crystal & space group & case & theory & result & experimental value \\
\hline
Sb$_2$S$_2$Se & R-3m, #166 & at 2 GPa & mBJ & theoretical band gap 0.77 eV & Sb2S2Se (alloy, Pnma): band gap = 1.42 eV (film, optical transmission) \\
AuInI$_2$ & C2/m, #12 & - & B1WC & volume 38.0 Å³/atom & - \\
ordered Sc$_{0.5}$In$_{0.25}$Al$_{0.25}$N & R-3m, #166 & - & PBEsol & lattice constant a 3.145 Å; lattice constant c 30.36 Å; density 5.512 g/cm³; mean distance to the nearest neighbour 2.190 Å & - \\
AlCaSr$_2$ & P4/mmm, #123 & - & r2SCAN & volume 39.9 Å³/atom & - \\
Rh2Cu3 & R-3m & on the lattice of Au2Cu3 & LAK & net moment 0.48 μB/atom & - \\
ordered Sc$_{0.5}$Al$_{0.5}$YN$_2$ & P2/m, #10 & - & r2SCAN & volume 12.3 Å³/atom & - \\
manganese tungstate & P-1, #2 & on the lattice of CuWO4 & HSE06 & largest spin moment on one atom 4.316 μB & MnWO4 (P2/c): ordered moment = 4.6 μB (for Mn, at a low temperature, by neutron powder diffraction, on a polycrystal) \\
Hf2CoN & Cmcm & - & r2SCAN & lattice constant a 3.129 Å; lattice constant b 15.79 Å; lattice constant c 4.465 Å; density 12.95 g/cm³; mean distance to the nearest neighbour 2.322 Å; shortest distance from Co to its first shell of neighbours 2.510 Å & - \\